Simulation summary

Task: estimate the DFT-PBE result for L21 Zn2CuAu (+2% [111] uniaxial strain).
Answer: calculated VBM–CBM gap 0.00 eV

Task: estimate the DFT-PBE result for InGaPSb [No. 25] (ε_biax = +2% in the (001) plane).
Answer: length of lattice vector a 4.338 Å, unit-cell edge length b 4.402 Å, lattice constant c 6.010 Å, crystallographic density Dx 4.879 g cm⁻³, average nearest-neighbor distance 2.581 Å and minimum first-shell distance around Ga 2.510 Å

Task: estimate the DFT (LDA) result for Ta2S5 [No. 65] (at 3 GPa).
Answer: mean atomic volume 22.3 Å^3/atom

Task: estimate the DFT-r2SCAN result for LiI [No. 225] (at 2 GPa).
Answer: mean atomic volume 25.0 Å^3/atom
Measurements on LiI (Fm-3m) at ambient pressure find a volume of 27.00 Å³/atom (diffraction).

Q: What does MACE-MPA-0 (machine-learned potential) give for WTiO4 [I-4m2] (at 10 GPa) (remark: doubtful: it relaxed to a cell whose proportions differ from the given one's by over 8%)?
A: The mean atomic volume is 11.8 Å^3/atom.

Task: estimate the DFT-PBE result for SbTaC2 [No. 186].
Answer: average nearest-neighbor distance 2.109 Å, length of lattice vector a 3.399 Å and mean Ta-site bond distance (CN = 4) 2.060 Å

Q: What does CHGNet 0.3.0 (machine-learned potential) give for heazlewoodite-type Ni3Se2 (ε_biax = -1.5% in the (0001) plane) (remark: without LO-TO splitting)?
A: The highest optical phonon frequency at Γ is 214 cm⁻¹.

Task: estimate the PET-OMat-S+D3(BJ) (machine-learned potential) result for HfZrSnS6 [P3m1].
Answer: formation enthalpy -1.31 eV per atom

Task: estimate the DFT-PBEsol result for CsRbI2 [P4/mmm].
Answer: compression modulus 13 GPa

Q: What does PET-OMat-S (machine-learned potential) give for Ti3SnO8 [C2/m] (+1.2% biaxial strain in the (001) plane)?
A: The E_strain is 2.778 meV atom⁻¹ and the mean in-plane normal stress in the tension-positive convention is 3.347 GPa.

Q: What does BLYP give for TiGeSi [C2/c] (-0.8% biaxial strain in the (001) plane)?
A: The electronic density of states near the Fermi level (within about 0.2 eV) is 0.379 states/eV per atom, the E_strain is 1.358 meV atom⁻¹ and the mean in-plane normal stress in the tension-positive convention is -1.742 GPa.

Task: estimate the GFN1-xTB (tight binding) result for Ge7C [No. 156] (remark: without LO-TO splitting).
Answer: highest optical phonon frequency at Γ 522 cm⁻¹

Q: What does r²SCAN+rVV10 give for GeO2 [P42/nmc] (remark: doubtful: it includes the strain energy of another functional's geometry)?
A: The formation enthalpy is -1.68 eV per atom.
Experimentally, GeO2 (phase not stated) has a formation enthalpy of -580 kJ/mol (298 K).

Task: estimate the GLLB-SC result for a freestanding sheet of Bi2Sb4Se6Te3 (biaxial in-plane strain ε = +2.4%).
Answer: calculated VBM–CBM gap 1.30 eV

Q: What does DFT-PBEsol give for CdS [No. 156] (ε_biax = -3% in the (0001) plane)?
A: The mean atomic volume is 24.0 Å^3/atom.
When unstrained CdS (F-43m) is measured, the volume is 24.81 Å³/atom (diffraction).

Task: estimate the PET-OMat-S (machine-learned potential) result for AgCoGdB2 [No. 119] (at 8 GPa).
Answer: mean atomic volume 12.4 Å^3/atom